DFT results

MACE-MPA-0 (machine-learned potential) run on CaHgOSe in P3m1 finished: min. optical phonon freq. at Γ (imag. as negative) = 54.95 1/cm
RPBE+SOC run on layered LiTiO2 in R-3m finished: D(E) averaged from about 0.2 eV below to about 0.2 eV above E_F = 0.402 states/eV per atom, average Fermi velocity = 3.798 10⁵ m/s
SevenNet-l3i5 (machine-learned potential) run on CuMgZn in Imma, uniaxial [100] strain of +3.6% finished: volume = 15.6 A^3/atom
DFT-HSE06 run on ordered PbHf0.5Ti0.5O3 in P4/mmm finished: theoretical direct band gap = 2.841 eV
MACE-MPA-0 (machine-learned potential) run on K3Au3Sb2 in R-3m finished: E_form = -0.47 eV/atom
GFN1-xTB (tight binding) run on WS2 in R-3m finished: volume = 16.4 A^3/atom [expt.: WS2 (R3m): volume = 17.74 Å³/atom (diffraction)]
PET-MAD-S 1.6 (machine-learned potential) run on ordered PbSe0.75Te0.25 in R-3m finished: volume = 31.0 A^3/atom
DFT-PBEsol run on AgMg3 in P63/mmc finished: theoretical E_g = 0.00 eV [expt.: AgMg3 (phase not stated): band gap = 0 eV (metallic, no gap)]
PET-MAD-S 1.6 (machine-learned potential) run on I6KNa2Sb in P4/m finished: volume = 45.2 A^3/atom
DFT-PBEsol run on HfZrSe10, sheet, +0.5% biaxial strain in its plane finished: theoretical E_g = 0.00 eV
DFT (LDA) run on As2GaSb in Cm finished: volume = 24.9 A^3/atom
DFT-PBEsol run on FeMnSi in P6_3/mmc finished: E_form = -0.36 eV/atom